According to PBEsol, Be2SnGeP4 (No. 82) (remark: doubtful) has an average electronic part of the relative permittivity of 11.17 and a directionally averaged long-wavelength refractive index of 3.342. At the LDA level, CdMg4O5 (I-4m2) shows a calculated bandgap of 1.81 eV. According to PBEsol, Mg3Te2S (No. 9) (+0.75% biaxial strain parallel to (001)) has an average volume per atom of 29.5 Å3/atom. At the rigid-ion Morse (force field) level, ramsdellite-type titania shows an average volume per atom of 11.4 Å3/atom. Measurements on it find a volume of 11.43 Å³/atom (diffraction).